{"formula": "tetragonal KYZr2O6", "sg": "P4/mmm, #123", "xc": "MACE-MPA-0 (machine-learned potential)", "remark": "without LO-TO splitting", "highest phonon wavenumber at q = 0 (without LO–TO splitting) [1/cm]": 802}
{"formula": "CuZr2", "sg": "I4/mmm", "xc": "PET-OMAD-S (machine-learned potential)", "remark": "without LO-TO splitting", "highest phonon wavenumber at q = 0 (without LO–TO splitting) [1/cm]": 200}
{"formula": "cubic TiTaRuCu", "sg": "F-43m, #216", "case": "6 GPa", "xc": "MACE-MPA-0 (machine-learned potential)", "remark": "without LO-TO splitting", "highest phonon wavenumber at q = 0 (without LO–TO splitting) [1/cm]": 229}
{"formula": "Li5Cl4Br", "sg": "I4/mmm", "case": "at 16 GPa", "xc": "PBE+D3(BJ)", "remark": "without LO-TO splitting", "highest phonon wavenumber at q = 0 (without LO–TO splitting) [1/cm]": 502, "expt.": "LiBr0.2Cl0.8 (alloy, Fm-3m): highest zone-centre phonon = 189 cm⁻¹ (film, 295 K, far-infrared transmission minimum)"}
{"formula": "TiSiC2", "sg": "R3m", "case": "-0.8% uniaxial strain along [0001]", "xc": "r2SCAN+D3(BJ)-ATM", "remark": "without LO-TO splitting", "highest phonon wavenumber at q = 0 (without LO–TO splitting) [1/cm]": 784}
{"formula": "AsSb3Se2Te4", "sg": "R3m", "xc": "MACE-MPA-0+D3(BJ) (machine-learned potential)", "remark": "without LO-TO splitting", "highest phonon wavenumber at q = 0 (without LO–TO splitting) [1/cm]": 186}
{"formula": "CdMn3Te4", "sg": "P-3m1", "xc": "MACE-MPA-0 (machine-learned potential)", "remark": "without LO-TO splitting", "highest phonon wavenumber at q = 0 (without LO–TO splitting) [1/cm]": 153}
{"formula": "fluorite-type Al2Cu", "sg": "Fm-3m, #225", "case": "5 GPa", "xc": "PBE+D3", "remark": "without LO-TO splitting", "highest phonon wavenumber at q = 0 (without LO–TO splitting) [1/cm]": 315}
{"formula": "3R-CuAlO2", "case": "+2.4% biaxial strain parallel to (0001)", "xc": "DFT (PBE)", "remark": "without LO-TO splitting", "highest phonon wavenumber at q = 0 (without LO–TO splitting) [1/cm]": 716, "expt.": "unstrained CuAlO2 (rhombohedral delafossite, R-3m): highest zone-centre phonon = 767.2 cm⁻¹ (Raman spectroscopy)"}
{"formula": "tetragonal Na2SiBrI5", "sg": "I4mm, #107", "xc": "DFT (PBEsol)", "remark": "without LO-TO splitting", "highest phonon wavenumber at q = 0 (without LO–TO splitting) [1/cm]": 338}
{"formula": "CuTe", "case": "sheet, +1% biaxial strain in its plane", "xc": "PBE+D3", "remark": "without LO-TO splitting", "highest phonon wavenumber at q = 0 (without LO–TO splitting) [1/cm]": 197}
{"formula": "trigonal HgCd3S3Se", "sg": "P3m1, #156", "xc": "r2SCAN meta-GGA", "remark": "without LO-TO splitting", "highest phonon wavenumber at q = 0 (without LO–TO splitting) [1/cm]": 292}
{"formula": "monoclinic MgCdZn2O4", "sg": "Pm, #6", "xc": "MACE-MPA-0 (machine-learned potential)", "remark": "without LO-TO splitting", "highest phonon wavenumber at q = 0 (without LO–TO splitting) [1/cm]": 547}
{"formula": "cubic Y2MnSe4", "sg": "Fd-3m, #227", "case": "lattice fixed to that of Y2ZnSe4", "xc": "DFT (PBE)", "remark": "without LO-TO splitting", "highest phonon wavenumber at q = 0 (without LO–TO splitting) [1/cm]": 230}
{"formula": "orthorhombic AuCuAl4", "sg": "Cccm, #66", "xc": "EAM (force field)", "remark": "without LO-TO splitting", "highest phonon wavenumber at q = 0 (without LO–TO splitting) [1/cm]": 260}
{"formula": "Nb4CN3", "sg": "Pm-3m", "xc": "SevenNet-l3i5 (machine-learned potential)", "remark": "without LO-TO splitting", "highest phonon wavenumber at q = 0 (without LO–TO splitting) [1/cm]": 499}